{"compound": "WTi", "space_group": "Cmm2", "method": "r2SCAN+SOC", "average volume per atom [Å³/atom]": 16.2}
{"compound": "GaIn2YN4", "space_group": "Pmm2", "method": "DD-PBE0", "calculated E_gap [eV]": 1.77}
{"compound": "Cs2PbSe2O8", "space_group": "R-3m", "method": "r2SCAN meta-GGA", "hole eff. mass (directional harmonic avg.) [m_e]": 2.725}
{"compound": "IGZO", "space_group": "R3m", "method": "r2SCAN0", "calculated smallest valence-to-conduction band gap at the same k-point [eV]": 4.016, "measured": "InGaZnO4 (R-3m): band gap = 3.27 eV (powder, optical gap)"}
{"compound": "infinite-layer NiLaO2", "method": "LDA+U", "magnetization M [μ_B/atom]": 0.22}
{"compound": "MgZnCdSSe2", "space_group": "Cc", "method": "r2SCAN+SOC", "remark": "doubtful: it includes the strain energy of another functional's geometry", "formation energy referenced to the Cmc21 phases of MgCd2SSe2 and MgZn2SSe2 [meV atom⁻¹]": 0.846}
{"compound": "L12 PdPt3", "method": "BEEF-vdW", "remark": "without LO-TO splitting", "highest phonon wavenumber at q = 0 (without LO–TO splitting) [cm⁻¹]": 190}
{"compound": "AlB2-type magnesium diboride", "space_group": "P6/mmm", "method": "AM05", "average volume per atom [Å³/atom]": 9.5, "measured": "volume = 9.68 Å³/atom (diffraction)"}